{"compound": "CoSnCl5F", "space_group": "P1", "system": "at 1 GPa", "method": "DFT-PBEsol", "largest spin moment on one atom [μB]": 2.427}
{"compound": "SmYO2Br2", "space_group": "Imma", "system": "+1% biaxial strain in the (001) plane", "method": "M05-2X", "largest spin moment on one atom [μB]": 4.938}
{"compound": "monoclinic magnesium vanadium oxide Mg2VO4", "space_group": "C2/m", "method": "DFT-HSE06", "largest spin moment on one atom [μB]": 0.857}
{"compound": "Ta3Cr", "space_group": "Pm-3n", "system": "on the lattice of Mo3Cr", "method": "DFT-PBEsol", "remark": "doubtful: two programs disagree under PBEsol", "largest spin moment on one atom [μB]": 0.061}
{"compound": "orthorhombic BiFe2SbO8", "space_group": "Immm", "system": "+1.6% uniaxial strain along [100]", "method": "r2SCAN+rVV10", "largest spin moment on one atom [μB]": 4.044, "energy relative to the unstrained cell [meV/atom]": 2.586, "uniaxial stress, positive in tension [GPa]": 4.482}
{"compound": "rhombohedral nickel tin oxide NiSnO3", "space_group": "R-3", "method": "PBEsol+SOC", "largest spin moment on one atom [μB]": 1.554, "largest orbital moment on one atom, in size [μB]": 0.153}
{"compound": "tetragonal manganese gallium selenide MnGa2Se4", "space_group": "I-4", "system": "-3.6% biaxial strain in the (001) plane", "method": "v2-sregTM", "largest spin moment on one atom [μB]": 4.280, "measured": "unstrained MnGa2Se4 (I-4): ordered moment = 4.8 μB (for Mn, neutron powder diffraction at 4.2 and 3 K)"}
{"compound": "KCoO2", "space_group": "P4/nmm", "system": "-1% biaxial strain in the (001) plane", "method": "r2SCAN+rVV10", "remark": "not the ground state", "largest spin moment on one atom [μB]": 2.806, "energy relative to the unstrained cell [meV/atom]": 1.799, "mean in-plane stress, positive in tension [GPa]": -2.050}
{"compound": "orthorhombic iron vanadium oxide FeVO4", "space_group": "F222", "system": "on the lattice of FeNbO4", "method": "DFT-HSE06", "largest spin moment on one atom [μB]": 4.147, "measured": "unstrained FeVO4 (P-1): ordered moment = 4.51 μB (for Fe, the largest of three sites, along the ellipse's major axis, at 2 K, by neutron diffraction)"}
{"compound": "monoclinic Ga2MnS2O2", "space_group": "C2", "method": "M05-2X", "remark": "not the ground state", "largest spin moment on one atom [μB]": 4.553}
{"compound": "monoclinic ZnMnSr2O2Se2", "space_group": "Cm", "method": "HSEsol", "largest spin moment on one atom [μB]": 3.990}
{"compound": "wolframite WNiO4", "method": "BLYP+U", "remark": "not the ground state", "largest spin moment on one atom [μB]": 1.776, "measured": "ordered moment = 2.25 μB (single crystal, for Ni, single-crystal neutron diffraction)"}